DFT results

PBEsol gives Zr₂MoPd (Fm-3m, cubic) a volume of 17.8 Å³ per atom.
WC gives ordered Hg₀.₅Zn₀.₅Te (P-4m2, tetragonal) a volume of 32.1 Å³ per atom.
PBEsol gives ScZn2In (P4/mmm) a volume of 17.8 Å³ per atom.
MACE-MPA-0 (machine-learned potential) predicts that K₂ZrRuO₆ (Fm-3m, cubic) has a volume of 13.4 Å³ per atom.
PBEsol predicts that K₃TeF (Pm-3m, cubic) has a volume of 28.4 Å³ per atom.
r²SCAN gives K2SnBrI3 (Immm) a volume of 45.6 Å³ per atom.
optB86b-vdW predicts that NaPbCl₃ (Pm, monoclinic) has a volume of 33.0 Å³ per atom.
PET-OMat-S (machine-learned potential) gives InAl₃P₃As (Amm2, orthorhombic) (at 2 GPa) a volume of 22.2 Å³ per atom.
PET-OMat-S (machine-learned potential) predicts that Nb2WSi6 (C222) has a volume of 14.4 Å³ per atom.
HSE06 gives ordered ZnS₀.₂₅Te₀.₇₅ (Amm2, orthorhombic) a volume of 26.6 Å³ per atom.
HSE06 gives SrTiF₆ (R-3m, rhombohedral) a volume of 13.2 Å³ per atom.
PET-OMat-S (machine-learned potential) predicts that Pb₃MgSe₂Te₂ (R3m, rhombohedral) has a volume of 30.4 Å³ per atom.
r²SCAN gives AcHgO6I (P312) (+3% biaxial strain in the (10-10) plane) a volume of 16.1 Å³ per atom.
r²SCAN predicts that LaYAgZn (F-43m, cubic) has a volume of 25.4 Å³ per atom.
mBEEF predicts that GaP (I4mm) has a volume of 17.9 Å³ per atom. When GaP (F-43m) is measured, the volume is 20.24 Å³/atom (diffraction).
MS0 predicts that BAl₂P₃ (Immm, orthorhombic) has a volume of 14.1 Å³ per atom.
LDA gives AlBP₂ (P-4m2, tetragonal) (at 8 GPa) a volume of 14.5 Å³ per atom.
PBEsol predicts that InAlS₃ (R3c, rhombohedral) has a volume of 19.2 Å³ per atom.
MS1 predicts that A15 Nb₃Rh (biaxial ε∥ = -2%, (111) plane) has a volume of 16.6 Å³ per atom. As measured, unstrained Nb3Rh (Pm-3n) has a volume of 16.73 Å³/atom (diffraction).
r²SCAN predicts that IrTaO₄ (I4₁md, tetragonal) has a volume of 11.4 Å³ per atom.
PBEsol gives TiSi2-type TiGe₂ (biaxial ε∥ = +2%, (100) plane) a volume of 16.0 Å³ per atom. Experiment gives unstrained TiGe2 (Fddd) a volume of 15.97 Å³/atom (diffraction).
r²SCAN predicts that In₄N₃Sb (Pm, monoclinic) has a volume of 19.4 Å³ per atom.
r²SCAN predicts that RbPBr₆ (C2/m, monoclinic) has a volume of 34.7 Å³ per atom.
r2SCAN+D3(BJ) predicts that GeSiC2 (P-6m2) (+1.5% uniaxial strain along [1-100]) has a volume of 15.1 Å³ per atom.
rVV10 predicts that HfZr₃S₃Se₅ (P3m1, trigonal) has a volume of 24.8 Å³ per atom.
r²SCAN predicts that CaNi₄S₄O₄ (C2/m, monoclinic) has a volume of 13.5 Å³ per atom.
rev-vdW-DF2 predicts that RbLuS₂ (P6₃/mmc, hexagonal) has a volume of 25.7 Å³ per atom. Experimentally, RbLuS2 (R-3m) has a volume of 26.25 Å³/atom (293 K, diffraction).
PBEsol gives ScAgAlSn (Pmmm) a volume of 18.9 Å³ per atom.
PET-OMAD-S (machine-learned potential) predicts that CaAuAs (P6₃mc, hexagonal) has a volume of 21.8 Å³ per atom.
r2SCAN+rVV10 predicts that SrPbCl₂I₂ (P-1, triclinic) has a volume of 35.5 Å³ per atom.
LDA predicts that NaSr₂LaSe₄ (P2/m, monoclinic) has a volume of 27.7 Å³ per atom.
PBEsol gives BaZnSnSi₂ (I-4m2, tetragonal) a volume of 22.7 Å³ per atom.